Calculated properties

SOGGA gives TaCo (space group Pm3̄m) ((001) in-plane biaxial strain of -3%) (remark: not the ground state) a mean atomic volume of 13.9 Å³ per atom.
MACE-MPA-0 (machine-learned potential) gives Sr₂Ga₂Bi (space group Cmmm) ((001) in-plane biaxial strain of +3%) a mean atomic volume of 31.0 Å³ per atom.
r2SCAN meta-GGA gives wurtzite zinc sulfide (space group P6₃mc) a mean atomic volume of 19.6 Å³ per atom. In experiments on it, the volume is 19.81 Å³/atom (diffraction).
PET-MAD-S 1.6 (machine-learned potential) gives Rb₂InAuH₆ (space group I4/mmm) a mean atomic volume of 14.9 Å³ per atom.
BLYP gives titanium carbide (space group P6₃/mmc) a mean atomic volume of 11.1 Å³ per atom. In the lab, TiC (Fm-3m) shows a volume of 10.13 Å³/atom (diffraction).
MACE-MPA-0 (machine-learned potential) predicts that YMn₂Al₂ (space group I4/mmm) (remark: not the ground state) has a mean atomic volume of 18.3 Å³ per atom.
PET-OMat-S (machine-learned potential) predicts that Cr2ZnGa (space group I4/mmm) has a mean atomic volume of 13.5 Å³ per atom.
r2SCAN+D3(BJ) predicts that W2V2STe7 (space group P3m1) has a mean atomic volume of 24.5 Å³ per atom.
optB88-vdW predicts that Nb4InAlC2 (space group P-6m2) has a mean atomic volume of 15.5 Å³ per atom.
r2SCAN meta-GGA predicts that CsCdSbP₂ (space group C2/m) has a mean atomic volume of 30.9 Å³ per atom.
GGA-PBEsol predicts that InAl₃As₃Bi (space group Amm2) has a mean atomic volume of 26.3 Å³ per atom.
r2SCAN+D3(BJ) predicts that In₄S₂Se₃Te (space group Pm) (pressure: 4.5 GPa) has a mean atomic volume of 23.8 Å³ per atom.
HSE06 hybrid DFT predicts that LiVPtZn (space group F4̄3m) has a mean atomic volume of 13.3 Å³ per atom.
SG4 predicts that V₉MoW (space group Cm) (pressure: 4.5 GPa) has a mean atomic volume of 13.2 Å³ per atom.
GGA-PBEsol gives K₄WO₅ (space group I4) ((110) in-plane biaxial strain of -1%) a mean atomic volume of 17.3 Å³ per atom.
r2SCAN meta-GGA predicts that NaLiHfTeO₆ (space group R3) has a mean atomic volume of 12.2 Å³ per atom.
PET-OMAD-S (machine-learned potential) predicts that In₃AlAs₃P (space group P3m1) has a mean atomic volume of 26.1 Å³ per atom.
HSE06 hybrid DFT gives TaP (space group I41md) a mean atomic volume of 15.5 Å³ per atom.
PET-OMat-S (machine-learned potential) predicts that Sn₂Ge₂SSe₃ (space group I4/mmm) (pressure: 4 GPa) has a mean atomic volume of 23.1 Å³ per atom.
MACE-MPA-0 (machine-learned potential) predicts that In5N4As (space group R3m) has a mean atomic volume of 18.3 Å³ per atom.
MACE-MPA-0 (machine-learned potential) gives Ga₂Al₄AsBi₅ (space group P3m1) ((112̄0) in-plane biaxial strain of +1%) a mean atomic volume of 31.6 Å³ per atom.
GGA-PBEsol predicts that ZrTiCoIn (space group P4mm) has a mean atomic volume of 17.0 Å³ per atom.
PET-OMat-S (machine-learned potential) gives TiVWCo₉ (space group R3m) a mean atomic volume of 11.3 Å³ per atom.
SevenNet-0 (machine-learned potential) predicts that PtAg₃Cu₄ (space group Pmm2) ((010) in-plane biaxial strain of -0.75%) has a mean atomic volume of 14.6 Å³ per atom.